Crystal, Symmetry, Theory, Remark, Result, observed
Al3FeO6, R3, HSE06 hybrid DFT, -, largest atomic moment 3.98 μB; magnetisation 0.00 T; lead of parallel spins over the best other order 0.0 meV per magnetic atom, -
NpRh2Si2, I4/mmm, DFT (PBE), -, largest atomic moment 3.54 μB; magnetisation 0.00 T; size of the spin polarisation at Fermi level 0.0 %; lead of parallel spins over the best other order -11 meV per magnetic atom, -
Cl6KMn4N, Pma2, HSE06 hybrid DFT, -, largest atomic moment 3.92 μB; magnetisation 0.00 T; lead of parallel spins over the best other order -137 meV per magnetic atom, -
I6MnTh, P-31c, r2SCAN+U, the magnetic order is undecided, largest atomic moment 4.65 μB; magnetisation 0.00 T; lead of parallel spins over the best other order 0.0 meV per magnetic atom, -
Bi2NaPu, P4/mmm, HSE06 hybrid DFT, -, largest atomic moment 5.62 μB; magnetisation 0.59 T; lead of parallel spins over the best other order 9 meV per magnetic atom, -
LiMoO6Os, P321, r2SCAN meta-GGA, -, largest atomic moment 0.87 μB; magnetisation 0.00 T; lead of parallel spins over the best other order -60 meV per magnetic atom, -
O3RuSr, I4/mmm, r2SCAN meta-GGA, -, largest atomic moment 1.12 μB; magnetisation 0.38 T; size of the spin polarisation at Fermi level 100 %; lead of parallel spins over the best other order 81 meV per magnetic atom, "O3RuSr (Pnma): ordered moment 1.4 μB (for Ru, neutron powder diffraction); O3RuSr (orthorhombic perovskite, Pnma): saturation magnetisation 0.201 T (low-temperature value)"
Li4ReO5, I4/m, r2SCAN meta-GGA, -, largest atomic moment 0.41 μB; magnetisation 0.00 T; size of the spin polarisation at Fermi level 0.0 %; lead of parallel spins over the best other order -4 meV per magnetic atom, -
Cl2Eu, Pnma, r2SCAN meta-GGA, -, largest atomic moment 6.89 μB; magnetisation 1.08 T; lead of parallel spins over the best other order 2 meV per magnetic atom, -
F6MoRb2Ti, Fm-3m, DFT (PBE), -, largest atomic moment 1.36 μB; magnetisation 0.00 T; size of the spin polarisation at Fermi level 100 %, -
FeNiSi2, P1, r2SCAN meta-GGA, the magnetic order is undecided, largest atomic moment 0.49 μB; magnetisation 0.00 T; size of the spin polarisation at Fermi level 0.0 %; lead of parallel spins over the best other order -2 meV per magnetic atom, -
Zr2CrFeGe2, P21/m, r2SCAN meta-GGA, -, largest atomic moment 2.93 μB; magnetisation 0.00 T; size of the spin polarisation at Fermi level 0.0 %; lead of parallel spins over the best other order -114 meV per magnetic atom, -